Computed values

[r²SCAN+rVV10] zircon-type scandium vanadate: average volume per atom = 12 A^3/atom; vs experimental value: volume = 11.79 Å³/atom (296 K, diffraction)
[r²SCANh] MgZn31O16S16 (C2): average volume per atom = 15 A^3/atom
[r²SCAN+rVV10] triclinic V₇PtCu₁₆Cs₈Se₃₂ (#1): average volume per atom = 26 A^3/atom
[r2SCAN meta-GGA] cubic YGe₃ (#221): average volume per atom = 20 A^3/atom